Simulation summary

Compound; Space group; Case; Method; Longitudinal speed of sound in a polycrystal [km/s]; Transverse speed of sound in a polycrystal [km/s]; Elastic Debye temperature [K]; observed
BeO; P42/mnm; +0.75% shear strain between [100] and [001]; PBEsol; 11.39; 6.640; 1138; "unstrained BeO (P63mc): longitudinal speed of sound 11720 m/s (ceramic, 99.5% pure, density 2.86 g/cm3, acoustic microscopy pulse echo), Debye temperature 1173 K (approximate); unstrained BeO (bromellite, P63mc): transverse speed of sound 7.345 km/s (polycrystal, 298 K, ultrasonic interferometry)"
Ga3AlAs4; R3m; -; PBEsol; 5.086; 2.936; 342.5; -
sphalerite-type CdSe; -; (001) biaxial strain, ε = -1.6%; PBEsol; 3.616; 1.622; 179.5; "unstrained CdSe (P63mc): longitudinal speed of sound 3.63 km/s, Debye temperature 182 K; unstrained CdSe (hexagonal, class 6mm, P63mc): transverse speed of sound 1540 m/s (piezoelectrically stiffened shear mode v4D)"
ordered Mg0.5Zn0.5O; P4/mmm; (001) biaxial strain, ε = +2.4%; PBEsol; 7.210; 4.108; 634.9; -
Mo3Ag; Pm-3m; -; EAM (force field); 4.811; 2.252; 290.6; -
Ti3NbH8; Pm-3m; -; PBEsol; 6.046; 1.402; 247.3; -
pyrite-type RuTe2; -; -; PET-OMAD-S (machine-learned potential); 4.753; 2.779; 328.4; -
ZnTe; F-43m; -3.6% biaxial strain in the (001) plane; PBEsol; 3.924; 1.987; 221.1; unstrained ZnTe (F-43m): longitudinal speed of sound 3.8 km/s (298 K), Debye temperature 219.3 K (calorimetric, extrapolated to 0 K)
fluorite-type LuH2; Fm-3m; -; PET-OMAD-S (machine-learned potential); 5.014; 3.205; 483.0; Debye temperature 361 K
LaY3S4; Pm-3m; -; PBEsol; 5.551; 2.944; 352.5; -
rutile GeO2; P4_2/mnm; (100) biaxial strain, ε = +1.5%; PBEsol; 8.005; 4.630; 720.8; "unstrained GeO2 (rutile, P42/mnm): longitudinal speed of sound 8.56 km/s (298 K), transverse speed of sound 4.9 km/s (298 K); unstrained GeO2 (tetragonal, P42/mnm): Debye temperature 870 K"
rock salt MgS; Fm-3m; [110]–[001] shear strain: +4.5%; PBEsol; 7.503; 4.512; 573.6; -
Au; -; under an applied pressure of 4.5 GPa; PET-OMAD-S (machine-learned potential); 3.311; 1.074; 143.0; "Au (Fm-3m) at ambient pressure: longitudinal speed of sound 3.2 km/s, transverse speed of sound 1.2 km/s (polycrystal, 295 K); Au (fcc, Fm-3m) at ambient pressure: Debye temperature 165 K"
InAs; -; under an applied pressure of 4.5 GPa; PBEsol; 4.311; 2.083; 234.2; "InAs (F-43m) at ambient pressure: longitudinal speed of sound 4.35 km/s, transverse speed of sound 2.35 km/s; InAs (sphalerite, F-43m) at ambient pressure: Debye temperature 249 K (0 K)"
Mg3PbSe4; Pm-3m; -; PBEsol; 4.482; 2.592; 301.9; -
TiMo2B6; R-3m; -; PBE; 9.037; 5.348; 856.9; -
Pd; -; -; PET-OMAD-S (machine-learned potential); 4.526; 1.631; 226.0; longitudinal speed of sound 4540 m/s (fcc, 293 K), transverse speed of sound 1900 m/s (fcc), Debye temperature 267 K
LaPb3; Pm-3m; -; PBEsol; 2.858; 1.517; 164.2; -
A15 V3Sb; Pm-3n; -; PET-OMAD-S (machine-learned potential); 6.064; 3.275; 446.9; -
Ga4As3N; P-43m; -; PBEsol; 5.068; 2.810; 347.1; -
Ru2P; Fm-3m; -; PET-OMAD-S (machine-learned potential); 5.756; 2.582; 362.2; -
InBNSb; R3m; -; PBEsol; 5.032; 2.763; 356.1; -
pyrite-type NiP2; -; -; PBEsol; 7.708; 4.499; 630.1; -
AlBNP; P3m1; -1.5% uniaxial strain along [1-100]; PBEsol; 10.46; 6.174; 907.1; -
W3Ni; Pm-3m; -; EAM (force field); 3.665; 1.678; 224.1; -
LuRu; Pm-3m; -; PET-OMAD-S (machine-learned potential); 3.956; 2.024; 258.8; -
rock salt PbTe; Fm-3m; -; PBE; 2.995; 1.740; 175.1; longitudinal speed of sound 2910 m/s, or 2.91 km/s (rock-salt, ultrasonic), transverse speed of sound 1600 m/s (NaCl type), Debye temperature 125 K (cubic, single crystal)
PbGe3O8; Immm; -; PBEsol; 6.447; 3.361; 509.9; -
sphalerite (ZnS); -; under an applied pressure of 7.5 GPa; PET-OMAD-S (machine-learned potential); 5.752; 2.623; 337.7; "ZnS (F-43m) at ambient pressure: longitudinal speed of sound 5.4 km/s (from the elastic moduli and density); ZnS (sphalerite, F-43m) at ambient pressure: transverse speed of sound 2.56 km/s (mean value for mineral); ZnS (β (cubic), F-43m) at ambient pressure: Debye temperature 340 K (single crystal)"
PtRhCu2; I-4m2; -; PBEsol; 4.828; 2.266; 323.2; -
NaCl-type ZnSe; -; -; PBEsol; 4.532; 2.414; 305.0; ZnSe (F-43m): longitudinal speed of sound 4.27 km/s (298 K), transverse speed of sound 2.46 km/s, Debye temperature 273 K (from elastic constants, from measured elastic constants)
TaW7; Im-3m; -; EAM (force field); 5.054; 2.755; 362.7; -